{"formula": "CdSn2O2Br2", "case": "N substituting for O in a sheet, 10% N", "xc": "HSE12s", "calculated width of the largest electronic gap close to E_F [eV]": 2.231, "calculated E_LUMO − E_HOMO [eV]": 0.908, "net spin magnetization integrated over the cell [μ_B]": 1, "max. atomic spin moment m_s [μ_B]": 0.349}
{"formula": "tetragonal perovskite HfO3Sr", "xc": "GW (G₀W₀@r2SCAN)", "calculated width of the largest electronic gap close to E_F [eV]": 5.995, "calculated E_LUMO − E_HOMO [eV]": 5.995, "measured": "HfO3Sr (cubic perovskite, Pm-3m): band gap 6.1 eV"}
{"formula": "Ag2AlS4Tl", "sg": "I-4", "case": "Si_{Al} defect, 1/4 substitution", "xc": "MS-PBEl", "calculated width of the largest electronic gap close to E_F [eV]": 1.369, "calculated E_LUMO − E_HOMO [eV]": 0.000}
{"formula": "HfAsO4F", "sg": "C2/m", "case": "neutral As interstitial, 28-atom cell", "xc": "GAM", "remark": "doubtful", "calculated width of the largest electronic gap close to E_F [eV]": 1.397}
{"formula": "calcite CaCO3", "sg": "R-3c", "xc": "B3LYP", "calculated width of the largest electronic gap close to E_F [eV]": 7.346, "calculated E_LUMO − E_HOMO [eV]": 7.346}
{"formula": "BiI6Na2Tl", "sg": "R3", "xc": "DD-r2SCANH", "calculated width of the largest electronic gap close to E_F [eV]": 3.512, "calculated E_LUMO − E_HOMO [eV]": 3.512}
{"formula": "B-V2O5", "sg": "C2/c", "xc": "HSE", "calculated width of the largest electronic gap close to E_F [eV]": 2.777, "calculated E_LUMO − E_HOMO [eV]": 2.777, "measured": "V2O5 (Pmmn): band gap 2.4 eV"}
{"formula": "S3SeSnZr", "sg": "Cm", "case": "neutral V_{Se} defect, periodic cell with 36 atoms", "xc": "r2SCAN+D3(BJ)", "calculated width of the largest electronic gap close to E_F [eV]": 0.307, "calculated E_LUMO − E_HOMO [eV]": 0.000}
{"formula": "Cd5S2Se3", "sg": "Cm", "xc": "HSE", "calculated width of the largest electronic gap close to E_F [eV]": 1.527, "calculated E_LUMO − E_HOMO [eV]": 1.527}
{"formula": "famatinite-type Ga3InN4", "xc": "r2SCAN+rVV10+SOC", "calculated width of the largest electronic gap close to E_F [eV]": 1.337, "calculated E_LUMO − E_HOMO [eV]": 1.337, "measured": "Ga3InN4 (alloy, P63mc): band gap 2.55 eV (film, 105 nm, 295 K, optical transmission)"}
{"formula": "MoS4W", "sg": "P-6m2", "xc": "HSE06+D3(BJ)", "calculated width of the largest electronic gap close to E_F [eV]": 1.270, "calculated E_LUMO − E_HOMO [eV]": 1.270, "measured": "MoS4W (alloy, P63/mmc): band gap 1.4 eV (photoluminescence at ambient conditions)"}
{"formula": "Al3B2P5", "sg": "R3m", "xc": "r2SCANh", "calculated width of the largest electronic gap close to E_F [eV]": 1.728, "calculated E_LUMO − E_HOMO [eV]": 1.728}